First-principles data

SnPb4S2Te3 in I4mm, -1.6% biaxial strain in the (001) plane by SCAN+rVV10 (remark: doubtful: the gap is so narrow that the bands may be crossed or inverted) -> theoretical Eg (direct) 0.158 eV
Co3Ni6PdSn2 in P-3m1, trigonal by SevenNet-l3i5 (machine-learned potential) -> enthalpy of formation 0.02 eV per atom
SeSn3Te2 in I4/mmm, tetragonal, 3 GPa by r2SCAN -> a 4.349 Å, c 18.39 Å, D_calc 6.589 g cm⁻³, average distance from each atom to its closest neighbor 3.013 Å
AlCdCu2Y in I4mm, tetragonal, 5 GPa by r2SCAN -> electronic density of states near the Fermi level (within about 0.2 eV) 0.564 states/eV per atom
Pb3Se3SnTe in Amm2, orthorhombic, (001) in-plane biaxial strain of -2% by TASK -> median optical transition energy E_med 3.125 eV
F6TlU in R-3, rhombohedral by PBEsol (remark: without LO-TO splitting) -> ω_max(Γ) 589 cm^-1
O6SbSrV in P-1, triclinic, P-1 ordering, 33% unlike pairs by PBEsol -> enthalpy of formation -2.28 eV per atom
NpP in Fm-3m by PBEsol -> elastic constant C12 13.20 GPa, elastic constant C44 7.38 GPa, largest single-site spin moment (m_max) 3.127 μ_B, ν_VRH 0.347 [measured: ordered moment = 2.2 μB (for Np)]
Be2SSe4Zn3 in I-4m2, tetragonal by PBEsol -> hole effective mass (harmonic mean over directions) 0.339 m0, polycrystalline shear modulus in the Voigt-Reuss-Hill approximation 36.39 GPa, Hill-averaged Young's modulus 93.70 GPa, elastic constant C11 128.2 GPa, elastic constant C12 33.11 GPa
MgSe5Te2Zn6 in R3m, rhombohedral by PBEsol -> enthalpy of formation -0.61 eV per atom
C5Si3TiV in P3m1, trigonal by MACE-MPA-0 (machine-learned potential) -> elastic constant C44 55.23 GPa, ν_VRH 0.303, polycrystalline P-wave velocity 8.833 km/s, aggregate shear-wave velocity VS 4.692 km/s, θD from elastic constants 697.0 K
AlO4W in P-421m, tetragonal by r2SCAN -> D_calc 7.517 g cm⁻³, average distance from each atom to its closest neighbor 1.919 Å [measured: AlO4W (C2/m): density = 7.69 g/cm³ (single crystal)]
Al2NiSe4 in C2/m, monoclinic, lattice fixed to that of NiCo2Se4 by r2SCAN -> average distance from each atom to its closest neighbor 2.392 Å, avg. NN distance at the Al site (7 neighbors) 2.514 Å
Ba2PtNiS6 in Fm-3m by SCAN (remark: doubtful: it includes the strain energy of another functional's geometry) -> enthalpy of formation -0.95 eV per atom
CuP2U in I4/mmm, tetragonal by HSE06 -> total magnetic moment per atom 0.49 μB/atom [measured: net moment = 0.245 μB/atom (by magnetic measurements, on a single crystal)]
HgPbSe in P3m1, trigonal, lattice fixed to that of HgSnSe by OFR2 -> electronic density of states near the Fermi level (within about 0.2 eV) 0.159 states/eV per atom, mean Fermi velocity ⟨vF⟩ 6.739 10⁵ m/s